Simulation summary

sodium zinc platinum oxide (Na₂ZnPtO₄) (P2/m) | HSE | calculated least direct gap 3.13 eV | calculated band gap with spin-orbit coupling 2.77 eV | density 7.02 g/cm³ | energy above competing phases 21 meV/atom
Ag2ZnGeTe3S (Cm) | HSE | calculated least direct gap 0.51 eV | calculated band gap with spin-orbit coupling 0.41 eV
lanthanum vanadium oxide (LaV₃O₉) (P2₁/m) | HSE | calculated least direct gap 4.38 eV | density 4.16 g/cm³ | energy above competing phases 23 meV/atom
zinc tantalum oxide (ZnTa₂O₆) (P4₂/mnm) | HSE | calculated least direct gap 4.51 eV; vs experiment: ZnTa2O6 (Pbcn): band gap 4.36 eV
ordered MgSe₀.₅S₀.₅ (P4̄m2) | HSEsol | calculated least direct gap 3.74 eV | calculated band gap with spin-orbit coupling 3.63 eV | density 2.75 g/cm³ | energy above competing phases 55 meV/atom
Sr2CdTeO6 (P21/c) | HSE | calculated least direct gap 3.58 eV; vs experiment: band gap 3.8 eV (powder, diffuse reflectance)
vanadium oxide (V₂O₅) (Pnma) | HSE | calculated least direct gap 3.73 eV; vs experiment: V2O5 (Pmmn): smallest direct gap 2.3 eV (powder, diffuse reflectance)
TbSeO₃Cl (Pnma) | HSE (remark: 4f levels left out) | calculated least direct gap 6.23 eV
Sn2SeS (Pmn21) | HSE | calculated least direct gap 1.40 eV | calculated band gap with spin-orbit coupling 1.01 eV
K2ZnBr4 (P21/m) | HSE | calculated least direct gap 4.96 eV
AlSiTe (R-3m) | HSE | calculated least direct gap 1.94 eV | calculated band gap with spin-orbit coupling 1.29 eV
Ba2ZnSb2 (Ibam) | HSE | calculated least direct gap 0.99 eV
defect chalcopyrite Ga₂HgSe₄ | HSE | calculated least direct gap 1.90 eV; vs experiment: smallest direct gap 1.95 eV (thiogallate, 300 K, optical)
Cr₃Mg₂SbS₈ (R3̄m) | HSE | calculated least direct gap 1.16 eV | calculated band gap with spin-orbit coupling 1.07 eV
HgGa4As4S (R3m) | HSE | calculated least direct gap 1.08 eV | calculated band gap with spin-orbit coupling 0.97 eV
Ba2ZnN2 (I4/mmm) | HSE | calculated least direct gap 1.34 eV
lithium strontium tin sulfide (Li₂SrSnS₄) (I4̄2m) | HSE | calculated least direct gap 3.65 eV; vs experiment: band gap 3.1 eV (powder, optical absorption edge)
lanthanum cadmium arsenide (LaCd₃As₃) (Ama2) | HSE | calculated least direct gap 0.95 eV
BaGa2SiSe6 (P1) | HSE | calculated least direct gap 3.21 eV | calculated band gap with spin-orbit coupling 2.96 eV; vs experiment: BaGa2SiSe6 (alloy, R3): band gap 2.88 eV
InS (P63/mmc) | r²SCAN+rVV10 | calculated least direct gap 1.25 eV; vs experiment: InS (orthorhombic, Pnnm): smallest direct gap 2.58 eV (single crystal, 10 K, optical absorption)
GeSb₂Se₄ (R3̄m) | HSE | calculated least direct gap 0.19 eV | calculated band gap with spin-orbit coupling 0.07 eV
ordered PbSe₀.₅S₀.₅ (R3̄m) | HSE | calculated least direct gap 0.76 eV | calculated band gap with spin-orbit coupling 0.22 eV; vs experiment: PbSe0.5S0.5 (alloy, Fm-3m): band gap 0.33 eV (300 K)
iron boride (FeB₂) (Pnma) | GGA-PBEsol | calculated least direct gap 0.63 eV
zinc aluminum telluride (ZnAl₂Te₄) (I4̄) | HSE | calculated least direct gap 2.53 eV | calculated band gap with spin-orbit coupling 2.24 eV | density 4.80 g/cm³ | energy above competing phases -10 meV/atom; vs experiment: density 4.95 g/cm³ (defect chalcopyrite, structure uncertain)
epsilon-VO₅P (Cc) | HSE | calculated least direct gap 3.34 eV
barium zinc phosphide (Ba₂Zn₂P₃) (C2/m) | HSE | calculated least direct gap 0.64 eV
potassium lead oxide (K₂Pb₂O₃) (I2₁3) | HSE | calculated least direct gap 2.45 eV
ytterbium aluminum oxide (Yb₃Al₅O₁₂) (Ia3̄d) | HSE | calculated least direct gap 5.06 eV | calculated band gap with spin-orbit coupling 4.78 eV | density 6.64 g/cm³ | energy above competing phases -37 meV/atom; vs experiment: density 6.62 g/cm³ (garnet)
HgCdSe2 (P-4m2) | r²SCAN+rVV10 | calculated least direct gap 0.14 eV | calculated band gap with spin-orbit coupling 0.00 eV
Mn2SiO4 (Pnma) | r²SCAN+U | calculated least direct gap 2.80 eV
barium zinc oxide (BaZnO₂) (P3₁21) | HSE | calculated least direct gap 4.00 eV | calculated band gap with spin-orbit coupling 3.97 eV | density 5.79 g/cm³ | energy above competing phases -16 meV/atom
lanthanum iridium oxide (La₆IrO₁₂) (R3̄) | HSE | calculated least direct gap 2.29 eV